Calculated properties

| crystal | space group | case | measured | functional | cell volume per atom [Å^3/atom] |
|---|---|---|---|---|---|
| ordered InSi0.25Ge0.75P | Cm | - | - | PET-MAD-S 1.6 (machine-learned potential) | 24.6 |
| SiSe2 (silicon(IV) selenide) | Ibam | at 6 GPa | - | r²SCAN+D4 | 22.5 |
| LaNi2Ag3 | P6/mmm | - | - | HSE03+SOC | 18.4 |
| Ca2MgS3 | P-3m1 | - | - | LDA | 20.3 |
| ordered In0.2Ga0.2Al0.6Sb | Imm2 | - | - | PBEsol | 30.1 |
| Ca4Si2SeS7 | Pm | - | - | PET-OMat-S (machine-learned potential) | 23.7 |
| Y2ZrP3 | I4/mmm | - | - | PET-OMat-S (machine-learned potential) | 21.1 |
| Ba2GaNbO6 | Fm-3m | - | - | r²SCAN+D3(BJ) | 13.0 |
| CdSiP2 (cadmium silicon diphosphide) | I-42d | +1% uniaxial strain along [100] | - | HSE06 | 21.3 |
| Cu2Au2Ag | C2/c | -0.75% biaxial strain in the (001) plane | - | HSE06 | 15.4 |
| ordered MgS0.5Se0.5 | R-3m | -3% biaxial strain in the (0001) plane | - | PBEsol | 18.0 |
| wurtzite indium monoantimonide | - | +0.75% uniaxial strain along [0001] | unstrained InSb (F-43m): volume 33.98 Å³/atom (diffraction) | PBE0 | 35.0 |
| Nb3Ir | Pm-3n | - | volume 16.89 Å³/atom (diffraction) | SCAN | 16.8 |
| ordered AuBr0.5I0.5 | P-42_1m | at 2 GPa | - | r²SCAN+D3(BJ) | 27.6 |
| BeAg2SnTe4 | I-4 | - | - | optB86b-vdW | 30.2 |
| ZrS2 (zirconium disulphide) | Pca2_1 | - | - | AM05 | 19.5 |
| wurtzite cadmium(II) telluride | P6_3mc | - | CdTe (F-43m): volume 34.01 Å³/atom (diffraction) | LDA | 33.1 |
| Y2VPO8 | I-4m2 | - | - | PET-OMAD-S (machine-learned potential) | 12.5 |
| ZrRuCoGa | F-43m | - | - | PBEsol | 14.2 |
| YNaSTe | Cmmm | - | - | r²SCAN+D3(BJ) | 26.0 |
| ordered Cs0.5K0.5Br0.5I0.5 | R3m | +2% uniaxial strain along [0001] | - | PBEsol | 44.8 |
| SnSi6C | P3m1 | - | - | PET-MAD-S 1.6 (machine-learned potential) | 19.1 |
| Sr3Zn3Bi2AsH3 | R3 | - | - | LDA | 19.7 |
| BaCaBiSbO6 | R3 | - | - | r2SCAN | 15.0 |
| NaHf2N3 | P-3m1 | - | - | r2SCAN | 12.6 |
| Co2C (dicobalt carbide) | Pnnm | - | volume 9.38 Å³/atom (diffraction) | HSE06 | 8.6 |
| Ti2Pt3 | C2/m | - | - | MACE-MPA-0 (machine-learned potential) | 15.6 |
| LiAuF2 | R-3m | - | - | SevenNet-l3i5+D3(BJ) (machine-learned potential) | 12.1 |
| CrB-type YSi | Cmcm | +3% biaxial strain in the (100) plane | - | r2SCAN | 22.6 |
| ordered Zr0.5Ti1.5CS | P3m1 | - | - | revTPSS | 13.1 |
| Nb3C2 | P-3m1 | - | - | HSE06 | 12.9 |
| CaY2SnO6 | R3 | - | - | LDA | 13.5 |